Simulation summary

vacancy-ordered double perovskite cesium tellurium iodide by r2SCAN-L => V/N 46 Å³/atom
L12 NbRh₃ by r2SCAN+D4 => B0 281 GPa
perovskite KTO by r2SCAN+D3 => formation enthalpy -3.0 eV per atom [lab value: formation enthalpy = -1408 kJ/mol (perovskite, powder, calorimetry)]
antifluorite Mg2Ge (Fm-3m) by optB86b-vdW => unit cell dimension a 6.376 Å [lab value: a = 6.39 Å]
Ruddlesden-Popper Sr2TiO4 (I4/mmm) by HSEsol => calculated minimum direct band gap 3.73 eV
YbAgGe (P-62m) by revTPSS => unit cell dimension a 7.006 Å, lattice parameter c 4.236 Å [lab value: a = 7.05, c = 4.14 Å (ZrNiAl type, 298 K)]
EuF3 (Pnma) by LDA => unit cell dimension a 6.517 Å, lattice parameter b 6.900 Å, lattice parameter c 4.278 Å [lab value: a = 6.623, b = 7.018, c = 4.396 Å (293 K, X-ray diffraction, on the paper's own axes)]
B2 IrAl (Pm-3m) by BLYP => formation enthalpy -1.0 eV per atom [lab value: formation enthalpy = -185 kJ/mol (give or take 0.018, by direct synthesis calorimetry)]
hydrogen trititanate (C2/m, No. 12) by RPBE => calculated E_gap 3.0 eV [lab value: Ti3O5(OH)2 (layered trititanate, C2/m): band gap = 3.65 eV (nanostructure, UV-vis diffuse reflectance)]
CdP4 (P21/c), on the r2SCAN structure by B3LYP => calculated E_gap 1.6 eV [lab value: band gap = 1.15 eV (monoclinic, polycrystal, thermal gap from electrical measurements, resistivity and Hall constant)]
YNiC₂ (Amm2, No. 38) by r²SCAN => lattice parameter c 5.981 Å [lab value: a = 3.573, b = 4.508, c = 6.035 Å (orthorhombic CeNiC2-type, Amm2 setting, powder XRD, on the paper's own axes)]
antigorite (Mg₄₈Si₃₄O₈₅(OH)₆₂) by r2SCANh => V/N 10 Å³/atom